Computed values

1. HfZrTi₂Si₂Ge₂ (Pm): r2SCAN calculated band gap 0.00 eV
2. rock-salt tantalum carbide (Fm3̄m), -3% uniaxial strain along [111]: PBE density of states within about 0.2 eV of the Fermi level 0.314 states/eV per atom, mean Fermi velocity 9.421 10⁵ m/s, energy relative to the unstrained cell 13.47 meV/atom, uniaxial stress, positive in tension -13.03 GPa
3. anti-NiAs-type niobium nitride: PBE lattice constant a 2.982 Å, lattice constant c 5.567 Å, density 8.282 g/cm³, mean distance to the nearest neighbour 2.214 Å, shortest distance from Nb to its first shell of neighbours 2.214 Å, longest distance from Nb to its first shell of neighbours 2.214 Å [experiment: a = 2.968, c = 5.549 Å (δ', anti-NiAs type, 298 K); NbN (NaCl type, Fm-3m): density = 8.4 g/cm³]
4. Ge2V2Te5 (P3m1): r²SCAN+rVV10 largest spin moment on one atom 2.565 μB
5. HfZr₂GeO₈ (P2/m): PBEsol mean distance from the Ge site to its 8 nearest neighbours 2.136 Å
6. titanium molybdenum nitride (Ti₂MoN₃) (P3̄m1), at 20 GPa: PBEsol density of states within about 0.2 eV of the Fermi level 0.464 states/eV per atom
7. TaWMo2 (P2/m), +2% biaxial strain in the (001) plane: r2SCAN longest distance from Mo to its first shell of neighbours 2.830 Å, strain normal to the (001) plane -1.767 %
8. Sn₂GeSi₃N₈ (Pm), -3% biaxial strain in the (001) plane, other dimensions held: PBEsol calculated band gap 2.00 eV
9. manganese platinum nitride (Mn₃PtN) (P4̄m2), -1.2% biaxial strain in the (001) plane: PBEsol strain normal to the (001) plane 0.797 %
10. barium aluminum niobate (Fm3̄m): RPBE hole mass (harmonic mean over directions) 1.208 m_e, shear modulus (Hill average) 91.32 GPa, Young's modulus (Hill average) 226.9 GPa, Poisson's ratio (Hill average) 0.242, longitudinal speed of sound in a polycrystal 6.618 km/s
11. WMoS₂Te₂ (P6̄m2): r2SCAN calculated band gap 0.00 eV
12. scandium gallium nitride (Sc₅GaN₆) (P2/m), on the lattice of Sc5InN6: RPBE mean electron effective mass 0.28 electron masses
13. Si2N2O (Cmc21), -1.2% biaxial strain in the (010) plane: PBE energy relative to the unstrained cell 3.278 meV/atom, mean in-plane stress, positive in tension -3.654 GPa
14. Mn₂CoPt intermetallic (P4/mmm): TPSS net magnetic moment 2.26 μB per atom
15. YScSi₂O₇ (C2), -0.8% biaxial strain in the (100) plane: PBEsol lattice constant a 6.729 Å, lattice constant b 8.600 Å, lattice constant c 4.666 Å, density 3.788 g/cm³, mean distance to the nearest neighbour 1.733 Å, shortest distance from Si to its first shell of neighbours 1.635 Å
16. Mn₂CoNi intermetallic (P4/mmm), +2.4% shear strain between [100] and [001]: MEAM (force field) (remark: doubtful: it relaxed to a cell whose proportions differ from the given one's by over 8%) energy relative to the unstrained cell 1.847 meV/atom, shear stress 2.139 GPa
17. MnRh2Lu (Fm-3m): PBE net magnetic moment 1.10 μB per atom
18. BaSrP4O12 (P2/m), +1.5% shear strain between [100] and [010]: PBEsol mean distance to the nearest neighbour 1.809 Å, shortest distance from Sr to its first shell of neighbours 2.527 Å, longest distance from Sr to its first shell of neighbours 2.556 Å
19. In3GaAsSb3 (Cm): PBEsol volume 31.4 Å³ per atom
20. SnSi₂O₆ (C2/c): PBEsol shortest distance from O to its first shell of neighbours 1.608 Å, longest distance from O to its first shell of neighbours 1.681 Å
21. NbTaCSi (R3m), on the lattice of HfTaCSi: LDA density of states within about 0.2 eV of the Fermi level 0.691 states/eV per atom, mean Fermi velocity 4.871 10⁵ m/s
22. rock-salt calcium telluride: r2SCAN volume 32.6 Å³ per atom [experiment: volume = 31.93 Å³/atom (diffraction)]
23. HfZrSi₂O₈ (I4̄m2), -2.4% uniaxial strain along [100]: GLLB-SC (remark: doubtful) hole mass (harmonic mean over directions) 2.334 m_e
24. HfZrGe₄Si₂O₁₆ (C2/m), -2.25% biaxial strain in the (001) plane, other dimensions held: PBE (remark: doubtful: it includes the strain energy of another functional's geometry) energy relative to the unstrained cell 41.73 meV/atom
25. Mo₄SSeTe₆, free-standing 2D crystal, +1.5% biaxial strain in its plane: PBEsol (remark: doubtful) work function 4.82 eV
26. Cd₂SSe (R3m), +1.5% biaxial strain in the (0001) plane: r2SCAN lowest optical phonon at the zone centre (negative if imaginary) 38.29 cm⁻¹
27. ZrTi₃Si₂Ge₂ (Pm), -1.6% biaxial strain in the (010) plane: r2SCAN lattice constant a 5.062 Å, lattice constant b 3.722 Å, lattice constant c 7.159 Å, density 5.735 g/cm³, mean distance to the nearest neighbour 2.525 Å, shortest distance from Zr to its first shell of neighbours 2.617 Å
28. cubic cesium tin bromide (Pm3̄m), +1% biaxial strain in the (110) plane, other dimensions held: PBEsol hole mass (harmonic mean over directions) 0.036 m_e, energy relative to the unstrained cell 1.055 meV/atom, mean in-plane stress, positive in tension 0.487 GPa
29. yttrium tritelluride, free-standing 2D crystal: LDA+SOC calculated band gap 0.00 eV
30. Ga₄SeS₃, free-standing 2D crystal, +0.8% uniaxial strain in its plane, at right angles to a shortest lattice vector: HSE06@PBE calculated band gap 3.04 eV
31. tin germanide (SnGe₇) (Cm), at 2 GPa: GFN1-xTB (tight binding) calculated band gap 0.00 eV [experiment: SnGe7 (alloy, Fd-3m): band gap = 0.44 eV (film, 295 K, micro-photoluminescence peak of the direct band-edge emission)]
32. rhombohedral perovskite potassium niobate, +1.6% biaxial strain in the (0001) plane: LDA (remark: without LO-TO splitting) highest zone-center phonon frequency 532 cm⁻¹ [experiment: unstrained KNbO3 (R3m): highest zone-centre phonon = 600 cm⁻¹ (A1(TO) frequency)]